DFT results

Compound & Symmetry & System & Theory & Bulk elastic modulus [GPa] & measured \\
\hline
Ba2TaSnO6 & P4/mmm & - & SevenNet-l3i5 (machine-learned potential) & 102 & - \\
HfSi3C3Sn & Cm & - & PET-OMat-S (machine-learned potential) & 96 & - \\
KLaNb2O6 & P4/mmm & - & MACE-MPA-0 (machine-learned potential) & 176 & - \\
fluorite-type PtAl2 & Fm-3m & - & PBE & 122 & - \\
Li2BaTa2O7 & I4/mmm & - & MACE-MPA-0+D3(BJ) (machine-learned potential) & 112 & - \\
magnesium silicon nitride & P3m1 & in the MgGeN2 lattice & PET-OMat-S+D3(BJ) (machine-learned potential) & 94 & unstrained MgSiN2 (Pna21): bulk modulus = 184 GPa (powder) \\
elemental sulfur & P3121 & - & PBE & 7 & S (Fddd): bulk modulus = 7.8 GPa (298 K) \\
CdZnTe2 & P3m1 & - & LDA & 49 & - \\